Mo2SeTe3, sheet
functional: rSCAN
remark: doubtful
workfunction: 4.60 eV

ordered GeS0.5Se0.25Te0.25 (Pm), +2% biaxial (001) strain at constant perpendicular cell length
functional: HSE06@PBE
calculated Eg^dir: 1.298 eV

Ba2CuMoSe6 (I4/m)
functional: DFT-HSE06
calculated electronic band gap: 0.00 eV

BaGaBO3H2 (P63/m), in the unit cell of BaGaBO3F2
functional: LAK
calculated Eg^dir: 4.600 eV

NaCl-type FeN, in the unit cell of VN
functional: PW91
electronic DOS in a window of about ±0.2 eV centered on the Fermi energy: 1.227 states/eV per atom
mean Fermi speed: 3.110 10⁵ m/s
spin polarisation in the vicinity of the Fermi level: -51.00 %
largest local spin magnetic moment μ_spin: 2.310 Bohr magnetons

thortveitite-type Cd2As2O7, under uniaxial strain of -3.6% in the [001] direction, other dimensions fixed
functional: MACE-MPA-0 (machine-learned potential)
energy relative to the unstrained structure: 7.664 meV atom⁻¹
uniaxial stress (+ tensile, − compressive): -4.749 GPa

Ag3Cu2NiSn2 (R3m), at 8 GPa
functional: DFT-PBEsol
V/N: 15.0 Å³ per atom

ordered Ge0.875Sn0.125 (P3m1)
functional: SevenNet-l3i5 (machine-learned potential)
remark: without LO-TO splitting
highest optical phonon frequency at Γ: 226 cm⁻¹
experiment: Ge0.875Sn0.125 (alloy, diamond cubic, biaxially strained, Fd-3m): highest zone-centre phonon 295 cm⁻¹ (film, 125 K, Raman spectroscopy)